DFT results

We ran LDA (VWN)+U on CrCuSrS3 [#11] (spins up-up-down-down) and found that its max. atomic spin moment ms is 2.890 μB and its ΔE relative to the FM-initialised state is 43.71 meV per Cr atom. When C12H36Cl12O6S6Tc3 [#2] is calculated with PBEsol+SOC, the max. atomic spin moment ms is 2.301 μB and the magnitude of the largest atomic orbital magnetic moment is 0.037 μB. We ran HSE on MoTlO4 [Cmmm] and found that its max. atomic spin moment ms is 0.908 μB. When CrAl [Fd-3m] is calculated with HISS, the max. atomic spin moment ms is 3.898 μB. We ran HSE on MgCr3VTe8 [R3m] and found that its max. atomic spin moment ms is 3.337 μB. We ran HSE on NiFe2TiO6 [R3] and found that its max. atomic spin moment ms is 4.116 μB. When TaMoTiO6 [#163] is calculated with vdW-DF2, the max. atomic spin moment ms is 2.214 μB. We ran GGA-PBEsol on WMnPbO6 [#149] (spins 90° spiral) and found that its max. atomic spin moment ms is 2.676 μB and its energy relative to the solution from a ferromagnetic initial guess is -3.105 meV per Mn atom. When CdGdAsO [#129] (-2.4% biaxial strain in the (001) plane) is calculated with HSE, the max. atomic spin moment ms is 6.849 μB. We ran GGA-PBEsol on CrLiTe2 [#166] and found that its max. atomic spin moment ms is 3.066 μB. Experiment gives CrLiTe2 (P-3m1) an ordered moment of 3.09 μB (for Cr, 1.8 K, neutron powder diffraction). We ran DFT-LDA on NdOAt [P4/nmm] and found that its max. atomic spin moment ms is 3.045 μB. When Nb2MnTe4 [C2/m] (spins 120° spiral) is calculated with GGA-PBEsol, the max. atomic spin moment ms is 3.659 μB, the energy relative to the solution from a ferromagnetic initial guess is -12.12 meV per Mn atom and the density of states within about 0.4 eV of the Fermi energy is 0.557 states/eV per atom. When wolframite-type MoNiO4 [#13] is calculated with HSE, the max. atomic spin moment ms is 1.715 μB and the median optical transition energy is 6.804 eV. Experimentally, MoNiO4 (C2/m) has an ordered moment of 1.62 μB (for Ni, 1.5 K, neutron powder diffraction). When OsCsF6 [#166] is calculated with AM05, the max. atomic spin moment ms is 1.955 μB. When MoPbF6 [#149] (+1.5% uniaxial strain along [0001]) is calculated with HSE, the max. atomic spin moment ms is 1.730 μB, the strain-induced change in total energy is 0.387 meV atom⁻¹ and the stress along the uniaxial loading direction (positive for tension) is 0.502 GPa. When trirutile VTa2O6 (-1% biaxial strain in the (100) plane) is calculated with r2SCANh (remark: not the ground state), the max. atomic spin moment ms is 2.491 μB. When VBaS2H [#123] is calculated with HSE, the max. atomic spin moment ms is 1.916 μB. When C2H8MnN2O4Te2 [#14] (at 8 GPa) is calculated with TASK, the max. atomic spin moment ms is 4.584 μB. We ran DFT-LDA on Pt2CoSc3 [#123] (at 8 GPa) (remark: doubtful) and found that its max. atomic spin moment ms is 0.000 μB. When SnMnTl4F12 [#166] (at 4 GPa) is calculated with DFT-LDA, the max. atomic spin moment ms is 2.795 μB. We ran HSE on ULi2Te3 [#12] and found that its max. atomic spin moment ms is 2.029 μB. We ran HSE03 on MnZnGa4O8 [F-43m] (+2% biaxial strain in the (111) plane) and found that its max. atomic spin moment ms is 4.534 μB. We ran SCAN+rVV10 on C6H14Cl4CoP2 [#14] and found that its max. atomic spin moment ms is 2.574 μB. When MoGa2SbO8 [Cmmm] is calculated with TASK (remark: not the ground state), the max. atomic spin moment ms is 0.969 μB.